DFT results

1. MoTaN2 (P-3m1): SevenNet-l3i5 (machine-learned potential) elastic stiffness c44 57.14 GPa
2. Sr5Si2Se (P4/mmm): PET-MAD-S 1.6 (machine-learned potential) elastic stiffness c44 21.56 GPa, Poisson's ratio (Voigt–Reuss–Hill average) 0.358
3. GaRuZrMg (F-43m): PBEsol elastic stiffness c44 69.38 GPa, Poisson's ratio (Voigt–Reuss–Hill average) 0.358, longitudinal wave speed c_L in a polycrystal 5.106 km s⁻¹, isotropic aggregate V_S 2.403 km s⁻¹, elastic Debye temperature θ_D 315.6 K
4. Ga3ScO6 (R3): PBE elastic stiffness c44 69.06 GPa, highest phonon frequency at q = 0 for the cell used in the calculation 634.9 cm^-1, Poisson's ratio (Voigt–Reuss–Hill average) 0.315, longitudinal wave speed c_L in a polycrystal 7.265 km s⁻¹, isotropic aggregate V_S 3.773 km s⁻¹, elastic Debye temperature θ_D 572.7 K
5. Mg4AsBr3Cl2 (P-62m): PET-OMAD-S+D3(BJ) (machine-learned potential) elastic stiffness c44 17.21 GPa, highest phonon frequency at q = 0 for the cell used in the calculation 323.2 cm^-1, E_mix (ref. Mg4AsCl5 and Mg4AsBr5, both P-62m) -11.31 meV/atom, Poisson's ratio (Voigt–Reuss–Hill average) 0.371, longitudinal wave speed c_L in a polycrystal 3.916 km s⁻¹, isotropic aggregate V_S 1.772 km s⁻¹
6. Rb2PdAgF6 (I4/mmm): PET-MAD-S 1.6 (machine-learned potential) elastic stiffness c44 13.90 GPa
7. TiK2F6 (P-3m1): PBE elastic stiffness c44 8.17 GPa, Poisson's ratio (Voigt–Reuss–Hill average) 0.305, longitudinal wave speed c_L in a polycrystal 3.927 km s⁻¹, isotropic aggregate V_S 2.079 km s⁻¹, elastic Debye temperature θ_D 277.3 K
8. RhCo (P-6m2): PET-OMat-S (machine-learned potential) elastic stiffness c44 90.45 GPa
9. RbZrFeAs2 (I-4m2): MACE-MPA-0 (machine-learned potential) (remark: doubtful: it relaxed to a cell whose proportions differ from the given one's by over 8%) elastic stiffness c44 12.67 GPa
10. MoWB4 (P-6m2): PET-OMAD-S (machine-learned potential) elastic stiffness c44 213.8 GPa
11. AlScO3 (R3c): SevenNet-0 (machine-learned potential) elastic stiffness c44 95.64 GPa, Poisson's ratio (Voigt–Reuss–Hill average) 0.281, longitudinal wave speed c_L in a polycrystal 8.849 km s⁻¹, isotropic aggregate V_S 4.885 km s⁻¹, elastic Debye temperature θ_D 750.8 K [experimental value: AlScO3 (Pnma): transverse speed of sound = 4.86 km/s (polycrystal, bulk density 4.15 g/cm3); AlScO3 (perovskite, Pnma): longitudinal speed of sound = 10.08 km/s (isotropic aggregate value)]
12. VGaC2 (P63mc): MACE-MPA-0 (machine-learned potential) elastic stiffness c44 53.92 GPa, Poisson's ratio (Voigt–Reuss–Hill average) 0.337, longitudinal wave speed c_L in a polycrystal 7.094 km s⁻¹, isotropic aggregate V_S 3.516 km s⁻¹, elastic Debye temperature θ_D 512.1 K
13. Sn2S3Se (R-3m): PBE elastic stiffness c44 21.38 GPa, Poisson's ratio (Voigt–Reuss–Hill average) 0.230, longitudinal wave speed c_L in a polycrystal 3.867 km s⁻¹, isotropic aggregate V_S 2.289 km s⁻¹, elastic Debye temperature θ_D 255.6 K
14. Sn3S2Se4 (P3m1): SevenNet-l3i5+D3(BJ) (machine-learned potential) elastic stiffness c44 8.91 GPa
15. MoSeTe (R3m): MACE-MPA-0+D3(BJ) (machine-learned potential) elastic stiffness c44 14.02 GPa
16. Ni4GeSi3 (R3): PET-OMat-S (machine-learned potential) elastic stiffness c44 24.51 GPa, Poisson's ratio (Voigt–Reuss–Hill average) 0.402
17. AlAgTe2 (P3m1): PET-MAD-S 1.6 (machine-learned potential) elastic stiffness c44 5.20 GPa, Poisson's ratio (Voigt–Reuss–Hill average) 0.401, longitudinal wave speed c_L in a polycrystal 3.279 km s⁻¹, isotropic aggregate V_S 1.332 km s⁻¹, elastic Debye temperature θ_D 142.6 K
18. CuPt-type GaInP2: PBE elastic stiffness c44 34.44 GPa, Poisson's ratio (Voigt–Reuss–Hill average) 0.256, longitudinal wave speed c_L in a polycrystal 5.198 km s⁻¹, isotropic aggregate V_S 2.976 km s⁻¹, elastic Debye temperature θ_D 342.9 K
19. Al3CuCo (P3m1): EAM (force field) elastic stiffness c44 21.22 GPa, Poisson's ratio (Voigt–Reuss–Hill average) 0.416, longitudinal wave speed c_L in a polycrystal 5.077 km s⁻¹, isotropic aggregate V_S 1.920 km s⁻¹, elastic Debye temperature θ_D 258.8 K
20. LaSiGeNbO8 (I-4m2): MACE-MPA-0 (machine-learned potential) elastic stiffness c44 14.84 GPa, highest phonon frequency at q = 0 for the cell used in the calculation 830.0 cm^-1, E_mix (ref. LaSi2NbO8 and LaGe2NbO8, both I-4m2) 5.708 meV/atom, Poisson's ratio (Voigt–Reuss–Hill average) 0.385, longitudinal wave speed c_L in a polycrystal 6.260 km s⁻¹, isotropic aggregate V_S 2.712 km s⁻¹
21. Cu2Ni2Co (I4/mmm): MACE-MPA-0 (machine-learned potential) elastic stiffness c44 114.9 GPa, Poisson's ratio (Voigt–Reuss–Hill average) 0.298, longitudinal wave speed c_L in a polycrystal 5.847 km s⁻¹, isotropic aggregate V_S 3.138 km s⁻¹, elastic Debye temperature θ_D 463.4 K
22. Cs2BrI (P4/mmm): MACE-MPA-0 (machine-learned potential) elastic stiffness c44 3.48 GPa, Poisson's ratio (Voigt–Reuss–Hill average) 0.290, longitudinal wave speed c_L in a polycrystal 2.074 km s⁻¹, isotropic aggregate V_S 1.129 km s⁻¹, elastic Debye temperature θ_D 104.3 K
23. SnInAu (R-3m): SevenNet-l3i5 (machine-learned potential) elastic stiffness c44 7.58 GPa
24. chalcopyrite InAgTe2: PBEsol elastic stiffness c44 20.20 GPa, Poisson's ratio (Voigt–Reuss–Hill average) 0.353, longitudinal wave speed c_L in a polycrystal 3.258 km s⁻¹, isotropic aggregate V_S 1.552 km s⁻¹, elastic Debye temperature θ_D 162.0 K [experimental value: longitudinal speed of sound = 3.159 km/s (diamond-like, ceramic, ultrasonic resonance interference), transverse speed of sound = 1.5 km/s (at room temperature, by ultrasonic pulse-echo, on a polycrystal), Debye temperature = 155.9 K (extrapolated to 0 K)]